Calculated properties

Task: estimate the HSE result for Cr$_4$AgHgSe$_8$ in F-43m, no. 216 (noncoplanar tetrahedral spin state).
Answer: calculated E$_{gap}$ 0.00 eV

Task: estimate the GAM result for Ga$_2$Al$_4$AsP$_5$ in P3m1, no. 156.
Answer: compression modulus 79 GPa

Task: estimate the GGA-PBEsol result for Ca2NiAu3Ga4 in P-4m2 (+3.6% biaxial strain in the (100) plane, other dimensions held) (remark: doubtful).
Answer: energy relative to the unstrained structure 28.55 meV per atom

Q: What does TM give for CrFeIr2 in Pmmm (remark: doubtful)?
A: The DOS within ~0.2 eV of E$_F$ is 0.870 states/eV per atom, the ⟨v$_F$⟩ is 3.590 10⁵ m/s, the spin polarisation near the Fermi level is -5.62 % and the highest spin moment of any atom is 2.567 μ_B.

Q: What does r2SCAN+D3(BJ) give for C7H5Br2NO2 in P-1 (at 2 GPa)?
A: The volume is 10.8 Å^3/atom.
In experiments on C7H5Br2NO2 (P-1) at ambient pressure, the volume is 12.35 Å³/atom (293 K, diffraction).

Task: estimate the GGA-PBEsol result for In$_5$GaP$_3$Sb$_3$ in P3m1, no. 156.
Answer: volume 28.9 Å^3/atom

Task: estimate the HSE result for NaSrHgBi in F-43m, no. 216 (-4.5% (001) biaxial strain).
Answer: calculated E$_{gap}$ 0.43 eV

Task: estimate the r²SCAN result for ordered Hf$_{1.5}$Ti$_{0.5}$CrSi$_2$ in Amm2, no. 38 (uniaxially strained by +2% along [100]).
Answer: first-shell Ti bond distance (max.) 2.691 Å and average Poisson strain -0.548 %

Q: What does r2SCAN+rVV10 give for MoVS$_3$Se in Pm, no. 6 (at the lattice parameters of HfVS$_3$Se)?
A: The mean NN distance is 2.408 Å and the Mo-site bond length averaged over the 6 nearest neighbours is 2.497 Å.

Task: estimate the GGA-PBEsol result for MnSe$_2$ in Cmmm, no. 65.
Answer: density 6.210 g cm⁻³, mean NN distance 2.388 Å, lattice parameter a 7.978 Å, lattice parameter b 7.980 Å, unit cell dimension c 3.576 Å and Se-site bond length averaged over the 3 nearest neighbours 2.394 Å

Q: What does GGA-PBEsol give for W$_2$RuPt$_2$Si$_4$ in P3m1, no. 156?
A: The formation energy is -0.18 eV per atom.

Q: What does mBJ give for Pb3MgS4 in Pmm2?
A: The calculated direct band gap is 1.175 eV.